Simulation summary

formula	space group	method	remark	result	expt.
L21 GeMnRu2	-	HSE06+D3	-	cell parameter a 5.908 angstrom	a = 5.985 Å (L21, 298 K)
Cl4W	C2/m, monoclinic	vdW-DF3-opt2	-	cell parameter a 11.629 angstrom; b lattice parameter 6.438 angstrom; c-axis length 8.102 angstrom; β angle 131.52 deg	a = 11.782, b = 6.475, c = 8.062 Å (single crystal, single-crystal X-ray diffraction, on the paper's own axes)
AlInP2	I-42d, tetragonal	PBEsol	-	cell parameter a 5.669 angstrom; c-axis length 11.301 angstrom	-
B12Zr	Fm-3m, cubic	PBEsol	-	cell parameter a 7.365 angstrom	a = 7.408 Å
zincblende InSb	-	HSE06+D3	-	cell parameter a 6.446 angstrom	a = 6.46 Å (zincblende, single crystal, 300 K)
ClNa3O4W	P4/nmm, tetragonal	rev-vdW-DF2	-	cell parameter a 7.511 angstrom; c-axis length 5.334 angstrom	a = 7.518, c = 5.36 Å (293 K, diffraction)
InKSe2	C2/c, monoclinic	vdW-DF3-opt2	it relaxed far from the starting structure	cell parameter a 11.488 angstrom; b lattice parameter 11.443 angstrom; c-axis length 15.560 angstrom; β angle 99.80 deg	-
downeyite (O2Se)	-	HSE06	-	cell parameter a 8.605 angstrom; c-axis length 5.081 angstrom	a = 8.37, c = 5.06 Å (selenolite)
K2Ce(PO4)2	I41/amd	r2SCAN0	-	cell parameter a 6.802 angstrom; c-axis length 17.605 angstrom	a = 7.032, c = 16.68 Å (diffraction)
Cu3LiS4Ti	P-43m, cubic	r2SCAN+D3	-	cell parameter a 5.427 angstrom	a = 5.506 Å (single crystal, 293 K, single-crystal X-ray diffraction)
BNaO2	R-3c, rhombohedral	rVV10	-	cell parameter a 11.934 angstrom; c-axis length 6.358 angstrom	a = 11.93, c = 6.46 Å
Br3CsMn	P6_3/mmc, hexagonal	r2SCAN+U+rVV10	-	cell parameter a 7.566 angstrom; c-axis length 6.440 angstrom	a = 7.618 Å (CsNiCl3 type)